Computed values

PET-OMAD-S (machine-learned potential) predicts that HfSnO4 (Cmmm) (-1.5% biaxial strain in the (001) plane) has a mean atomic volume of 12.1 A^3/atom.

DFT-r2SCAN gives trigonal Mg$_{2}$CdO$_{3}$ (#164) (+1.6% biaxial strain in the (10-10) plane, other dimensions held) a calculated bandgap energy of 2.46 eV.

DFT-PBEsol predicts that monoclinic Cd$_{2}$Sn$_{2}$NAs$_{3}$ (#5) has an average N-site bond length (4 nearest neighbors) of 2.186 Å.

MS-PBEl gives monoclinic CaPb$_{2}$MoO$_{6}$ (#12) a CBM effective mass of 0.85 m0.

DFT-PBEsol predicts that hexagonal Ta$_{3}$C$_{2}$S (#194) has a mean density of states in a window of roughly ±0.4 eV centred on E$_{F}$ of 0.330 states/eV per atom, a polycrystalline shear modulus in the Voigt-Reuss-Hill approximation of 159.1 GPa, a Young's modulus E in the Hill approximation of 400.1 GPa, a c$_{11}$ of 468.4 GPa, a c$_{12}$ of 169.0 GPa and a c$_{13}$ of 200.2 GPa.

r²SCAN+D3(BJ) predicts that trigonal InSiTe$_{3}$ (#162) (+0.8% biaxial strain in the (0001) plane) has a calculated bandgap energy of 0.67 eV.

SevenNet-l3i5 (machine-learned potential) predicts that cubic Mg$_{6}$NPBi$_{2}$ (#225) has a ΔH$_{f}$ of -0.46 eV/atom.

HSE12 predicts that TaCuAg (P4/nmm) has a mean density of states in a window of roughly ±0.2 eV centred on E$_{F}$ of 0.361 states/eV per atom.

PET-OMat-S (machine-learned potential) predicts that cubic LiCo$_{2}$Ge (#225) has a mean atomic volume of 11.0 A^3/atom. Experimentally, LiCo2Ge (Fm-3m) has a volume of 11.41 Å³/atom (diffraction).

HISS predicts that AlInGa2P3As (Cm) has a calculated direct band gap of 2.426 eV.

DFT-PBEsol predicts that rhombohedral ZnPbO$_{3}$ (#148) has a mean atomic volume of 12.3 A^3/atom.

GFN1-xTB (tight binding) gives graphite (C) (#194) (+2.4% shear strain between [11-20] and [0001]) a lowest zone-center optical phonon frequency (negative if imaginary) of 22.08 cm-1.

DFT-r2SCAN gives BeZn3Te4 (P-43m) a lattice constant a of 6.001 Å, a mass density of 5.499 g cm⁻³, an average nearest-neighbor distance ⟨d$_{NN}$⟩ of 2.543 Å, a shortest bond length from Be to its first coordination sphere of 2.487 Å and a distance from Be to its farthest first-shell neighbor of 2.487 Å.

PET-OMat-S (machine-learned potential) gives B19 TiPt (Pmma) (+3% uniaxial strain along [001]) an E(ε) − E(0) of 9.556 meV per atom and an axial stress under uniaxial loading (tensile positive) of 6.421 GPa.

r²SCAN0 predicts that monoclinic Sn$_{4}$PbGeS$_{2}$Te$_{4}$ (#8) (remark: doubtful) has a calculated bandgap energy of 0.93 eV.

DFT-HSE06 gives NbMoN (Pmn21) a ΔH$_{f}$ of -0.62 eV/atom.